Simulation summary

According to DFT-PBEsol, low quartz (silica) (+0.5% isotropic strain within the (0001) plane) (remark: without LO-TO splitting) has a highest optical phonon frequency at Γ of 1142 1/cm. Measurements on unstrained SiO2 (P3221) find a highest zone-centre phonon of 1157 cm⁻¹ (1.5 K, infrared reflectivity fit).